With PET-OMat-S (machine-learned potential), we obtain for AgAuTe [Cmcm] (remark: doubtful: it relaxed to a cell whose proportions differ from the given one's by over 8%) a volume per atom of 28.1 A^3/atom. Calculations on monoclinic Pd2PtCo3O6 [#12] with PET-MAD-S 1.6 (machine-learned potential) yield a volume per atom of 10.2 A^3/atom. With PET-OMat-S (machine-learned potential), we obtain for Ge2Bi2SeTe4 [Cm] a volume per atom of 33.5 A^3/atom. With PET-MAD-S 1.6+D3(BJ) (machine-learned potential), we obtain for LiI [Fm-3m] a volume per atom of 25.9 A^3/atom. When LiI (Fm-3m) is measured, the volume is 27.00 Å³/atom (diffraction). Calculations on monoclinic Sn3SiGe2O12 [#3] with DFT-PBE yield a volume per atom of 16.2 A^3/atom. Calculations on elemental silicon with optB88-vdW yield a volume per atom of 20.4 A^3/atom. In the lab, it shows a volume of 20.02 Å³/atom (diffraction). Calculations on GaIn3Sb2As2 [Pmm2] with DFT-PBEsol yield a volume per atom of 29.8 A^3/atom. With PET-OMAD-S (machine-learned potential), we obtain for NbCrGe [P-62m] a volume per atom of 14.3 A^3/atom. Calculations on orthorhombic ordered W0.5Mo0.5S2 [#59] with PBE+D3(BJ) yield a volume per atom of 17.3 A^3/atom. With DFT-PBEsol, we obtain for tetragonal Cs2Pb2BrCl5 [#139] a volume per atom of 36.2 A^3/atom. Calculations on trigonal Ni2In3 [#164] with DFT-PBE yield a volume per atom of 18.4 A^3/atom. Experimentally, Ni2In3 (P-3m1) has a volume of 17.65 Å³/atom (diffraction). With DFT-r2SCAN, we obtain for HfCoNiSi2 [C2/m] a volume per atom of 13.2 A^3/atom. Calculations on orthorhombic ScZrGa2 [#47] with DFT-PBEsol yield a volume per atom of 18.1 A^3/atom. Calculations on hcp elemental cadmium with DFT-PBEsol yield a volume per atom of 21.0 A^3/atom. When Cd (P63/mmc) is measured, the volume is 21.59 Å³/atom (diffraction). With DFT-r2SCAN, we obtain for 2H-zinc monosulfide a volume per atom of 19.6 A^3/atom. Experimentally, it has a volume of 19.81 Å³/atom (diffraction). With DFT-PBEsol, we obtain for monoclinic NaScZn4N4 [#10] a volume per atom of 11.2 A^3/atom.